Simulation summary

RuIrSi4 (space group R-3m, #166); GGA-PBEsol; volume: 15.0 Å³ per atom
ZrMoTi2O8 (space group C222, #21); GGA-PBE; density of states within about 0.4 eV of the Fermi level: 0.366 states/eV per atom; spin polarisation near the Fermi level: 73.67 %; largest spin moment on one atom: 1.309 μB
BaAlGaO3Cl2 (space group P-62c, #190); SevenNet-0 (machine-learned potential); volume: 17.7 Å³ per atom
SnGeSe2 (space group Pm, #6), shear strain of +2.4% between the [001] and [010] directions; r²SCAN+rVV10 (remark: doubtful: so small a gap may close between the k-points); calculated band gap: 0.10 eV
ThSbTe (space group P4/nmm, #129); r²SCAN; formation energy: -1.22 eV per atom
Fe3Co10Pd (space group P3m1, #156); GGA-PBEsol; density of states within about 0.4 eV of the Fermi level: 1.192 states/eV per atom; spin polarisation near the Fermi level: -36.20 %; largest spin moment on one atom: 2.279 μB
hafnium germanate (space group P-4m2, #115), P = 20 GPa; HSE06@PBE; calculated smallest direct gap: 2.987 eV
In2Ga3AsN4 (space group P1, #1), uniaxial [001] strain of +2.4%; r²SCAN; hole mass (harmonic mean over directions): 0.171 m_e
In2AlSbAs2 (space group P3m1, #156), -0.8% (0001) biaxial strain; GGA-PBEsol; energy relative to the unstrained cell: 1.290 meV/atom; mean in-plane stress, positive in tension: -0.903 GPa
NbTi3O8 (space group C2/m, #12), -2.4% (001) biaxial strain; GGA-PBEsol; calculated band gap: 0.00 eV
CaGaGeH (space group P3m1, #156); GGA-PBE; lowest optical phonon at the zone centre (negative if imaginary): 133.6 cm⁻¹
hexagonal ReB2 (space group P63/mmc), +2% uniaxial strain along [1-100]; r²SCAN; density of states within about 0.2 eV of the Fermi level: 0.197 states/eV per atom; energy relative to the unstrained cell: 6.874 meV/atom; uniaxial stress, positive in tension: 11.89 GPa
ZnCdTe2 (space group P3m1), -1.5% uniaxial strain along [11-20]; GGA-PBE; calculated band gap: 0.57 eV
TiTe (space group F-43m); GGA-PBEsol; largest spin moment on one atom: 1.589 μB; energy relative to the NiAs type structure: 621.1 meV/atom
SnSiGe8C2 (space group Cm); PBE+D3(BJ); calculated band gap: 0.00 eV
LaNi2Ge2 (space group I4/mmm), +1% uniaxial strain along [001]; GGA-PBEsol; volume: 16.9 Å³ per atom
SnGeSb4Te8 (space group C2/m), -2.4% biaxial strain in the (100) plane, other dimensions held; GGA-PBE; mean distance to the nearest neighbour: 2.962 Å; shortest distance from Te to its first shell of neighbours: 2.934 Å; longest distance from Te to its first shell of neighbours: 3.298 Å
WFe (space group Cmmm, #65), (001) plane strained biaxially by -3.6%, remaining dimensions unchanged; r²SCAN; calculated band gap: 0.00 eV
LaFeSi (space group P4/nmm, #129), P = 15 GPa; r²SCAN; volume: 17.0 Å³ per atom
FePtNi2 (space group Pmma, #51), (100) plane strained biaxially by +3%, remaining dimensions unchanged; GGA-PBEsol; mean distance to the nearest neighbour: 2.525 Å; shortest distance from Pt to its first shell of neighbours: 2.618 Å; longest distance from Pt to its first shell of neighbours: 2.669 Å
Li2AgIn (space group Fm-3m, #225); PET-OMAD-S (machine-learned potential); formation energy: -0.26 eV per atom
ZrVSiGe (space group Pmm2, #25); GGA-PBE (remark: doubtful: it includes the strain energy of another functional's geometry); formation energy: -0.36 eV per atom
Hg3Bi2 (space group Pn-3m, #224); optB88-vdW (remark: doubtful); density of states within about 0.2 eV of the Fermi level: 0.453 states/eV per atom
TiVCu2 (space group Pmm2, #25); AM05+SOC (remark: doubtful: it includes the strain energy of another functional's geometry); formation energy: 0.15 eV per atom
Si2GeSn (space group P3m1), -1.2% biaxial strain in the (10-10) plane; GGA-PBE; lattice constant c: 13.39 Å; density: 4.199 g/cm³; mean distance to the nearest neighbour: 2.439 Å; shortest distance from Si to its first shell of neighbours: 2.364 Å; longest distance from Si to its first shell of neighbours: 2.558 Å; strain normal to the (10-10) plane: 0.632 %
RbLaZr2O6 (space group Amm2); GGA-PBE; volume: 14.7 Å³ per atom
Cu2WS2Se2, sheet, +0.8% biaxial strain in its plane; SevenNet-l3i5 (machine-learned potential); energy relative to the unstrained cell: 0.719 meV/atom; mean in-plane stress, positive in tension: 0.320 N/m
AgCuCl2 (space group P3m1), +1.2% biaxial strain in the (0001) plane; AM05; lowest optical phonon at the zone centre (negative if imaginary): 25.41 cm⁻¹
WMo2S6, nanosheet, under an in-plane biaxial strain of +2.4%; HSE; calculated band gap: 1.57 eV
TaNb2VO10 (space group P-4); MACE-MPA-0 (machine-learned potential) (remark: doubtful); elastic constant C44: 27.75 GPa; Poisson's ratio (Hill average): 0.282; longitudinal speed of sound in a polycrystal: 5.088 km/s; transverse speed of sound in a polycrystal: 2.804 km/s; elastic Debye temperature: 380.1 K
tungsten trioxide (space group P4/nmm, #129); GGA-PBE; formation energy: -2.16 eV per atom; vs experiment: WO3 (P21/c): formation enthalpy = -842.9 kJ/mol
InAlNSb (space group P3m1, #156), uniaxial [0001] strain of +1%; PET-OMat-S (machine-learned potential); lowest optical phonon at the zone centre (negative if imaginary): 57.78 cm⁻¹